Simulation summary

At the r2SCAN+D3(BJ) level, C6H6IP (space group P21/m) (-0.8% uniaxial strain along [010]) shows a strain energy of 0.054 meV/atom and a longitudinal stress in uniaxial tension (+) or compression (−) of -0.124 GPa.

According to rev-vdW-DF2, NbOBrI2 (space group C2/m) (+0.5% biaxial strain in the (010) plane) has a hole conductivity effective mass (directional harmonic mean) of 1.178 m_0, a strain energy of 0.081 meV/atom and an average in-plane stress (tensile positive) of 0.166 GPa.

According to PET-OMat-S (machine-learned potential), orthorhombic Hf$_{3}$V (space group No. 63) has a lowest zone-center optical phonon frequency (negative if imaginary) of 45.91 cm^-1.

According to r²SCAN, monoclinic BiGeS (space group No. 12) (cell parameters taken from GeSbS) has a DOS within ~0.2 eV of E$_{F}$ of 0.142 states/eV per atom.

At the rev-vdW-DF2 level, monoclinic Cl$_{6}$GaSc (space group No. 5) shows a cell volume per atom of 24 Å^3/atom.

According to PBEsol+SOC, NiRhAl4 (space group P3m1) (remark: doubtful) has a DOS within ~0.2 eV of E$_{F}$ of 0.436 states/eV per atom.

According to MACE-MPA-0 (machine-learned potential), monoclinic C$_{6}$CsCu$_{3}$K$_{2}$ (space group No. 12) has a cell volume per atom of 24 Å^3/atom.

At the rev-vdW-DF2 level, trigonal As$_{6}$Cu$_{6}$Hf$_{2}$Ta (space group No. 162) shows a DOS within ~0.4 eV of E$_{F}$ of 0.365 states/eV per atom.

At the HSE06+D3 level, InSe (space group C2/m) (-2% uniaxial strain along [100]) shows a strain energy of 2.037 meV/atom and a longitudinal stress in uniaxial tension (+) or compression (−) of -1.167 GPa.

According to mBJ, trigonal AlF$_{6}$NiTl (space group No. 149) ((0001) plane strained biaxially by +1.2%) has a largest atomic spin magnetic moment of 1.873 Bohr magnetons.

At the rSCAN level, a sheet of Hf3TeSeS4 shows a conduction-band effective mass of 0.43 m_0.

According to LDA, tetragonal ordered Sn$_{0.2}$Ge$_{0.8}$Se$_{0.6}$Te$_{0.4}$ (space group No. 107) has a hole conductivity effective mass (directional harmonic mean) of 0.153 m_0.

At the r2SCAN+rVV10 level, tetragonal Co$_{3}$Pd$_{2}$Si$_{5}$ (space group No. 123) shows a formation enthalpy of -0.2 eV/atom.

At the PBEsol level, Ru2Ni9As (space group P4/mmm) shows a DOS within ~0.4 eV of E$_{F}$ of 1.595 states/eV per atom.

According to r²SCAN, monoclinic Fe$_{7}$O$_{12}$Si$_{2}$ (space group No. 15) has a unit-cell edge length a of 8.261 angstrom, a b lattice parameter of 8.259 angstrom, a cell parameter along the c axis of 13.00 angstrom, a density of 4.998 g/cm3, a mean NN distance of 1.817 angstrom and a β angle of the conventional unit cell of 106.8 °.

At the revTPSS level, trigonal NaTiS$_{2}$ (sodium titanium disulfide) (space group No. 164) shows a cell volume per atom of 18 Å^3/atom. As measured, NaTiS2 (R-3m) has a volume of 17.87 Å³/atom (diffraction).

According to WC, Zr2Ta2NbRu (space group C2/m) has a calculated band gap E$_{g}$ of 0.0 eV.

According to SCAN0, tetragonal CrO (chromous oxide) (space group No. 131) (under biaxial strain of -2.4% in the (001) plane, other dimensions fixed) has a total magnetic moment per atom of 0.0 μ_B/atom.

According to LDA, cubic BaS (barium monosulfide) (space group No. 221) (under an applied pressure of 1.5 GPa) has a calculated minimum direct energy gap of 1.367 eV. In experiments on BaS (phase not stated) at ambient pressure, the smallest direct gap is 3.94 eV (2 K, at X).

According to MACE-MPA-0 (machine-learned potential), cubic GeSbTi$_{6}$ (space group No. 200) has an isotropic shear modulus μ (Hill approximation) of 53.57 GPa, a Young's modulus E in the Hill approximation of 140.4 GPa, a single-crystal elastic constant C11 of 209.7 GPa, a single-crystal elastic constant C12 of 79.99 GPa, a single-crystal elastic constant C44 of 47.15 GPa and a Poisson's ratio (Voigt–Reuss–Hill average) of 0.310.

At the MACE-MPA-0 (machine-learned potential) level, monoclinic AuS$_{2}$Sr (space group No. 12) shows a lowest zone-center optical phonon frequency (negative if imaginary) of 28.14 cm^-1.

According to WC, trigonal In$_{2}$Se (diindium selenide) (space group No. 164) has a calculated band gap E$_{g}$ of 0.0 eV.

At the rVV10+SOC level, tetragonal UNCl (uranium nitride chloride) (space group No. 129) (remark: doubtful) shows a DOS within ~0.2 eV of E$_{F}$ of 1.105 states/eV per atom.

At the HSE06 level, tetragonal AgHfMn (space group No. 107) shows a calculated band gap E$_{g}$ of 0.0 eV.